- In(NO3)2F (C2/m): r2SCAN+rVV10 net moment 0.0 μB per atom
- SrSn (Cmcm): r2SCAN spin polarisation of the current, negative for the minority spin 0.0 %
- Rb2GaBrF4 (P4/mmm): the Bethe-Salpeter equation (on r2SCAN's bands) binding energy of the lowest singlet exciton by the Bethe-Salpeter equation 0.600 eV, height of the lowest singlet exciton above the lowest triplet 4.1 meV
- FeCrO3 (R-3): r2SCAN+U volume 10 Å³ per atom
- LuZnSi (P-6m2), wavelength: 633, thickness: 10: PBEsol chroma C* 7, share of sunlight that a flat surface absorbs 50 %, transmittance of daylight through a film 10 nm thick 26 %, width of the hyperbolic range of photon energy 0.00 eV, contrast of the reflectance between polarisations at 633 nm 11 points
- KAgF4 (I4/mcm): r2SCAN volume 16 Å³ per atom [experimental value: volume = 16.46 Å³/atom (diffraction)]
- CaZrO3 (R3c): r2SCAN density 4.50 g/cm³, energy above competing phases 12 meV/atom, cohesive energy 6.84 eV/atom [experimental value: CaZrO3 (perovskite type, Pnma): density = 4.621 g/cm³ (X-ray cell volume)]
- nickel orthotellurate (Ni3TeO6) (R3): r2SCAN (remark: the magnetic order is undecided) largest atomic moment 1.63 μB, magnetisation 0.00 T, lead of parallel spins over the best other order -18 meV per magnetic atom [experimental value: ordered moment = 1.93 μB (for Ni, 1.5 K, neutron powder diffraction)]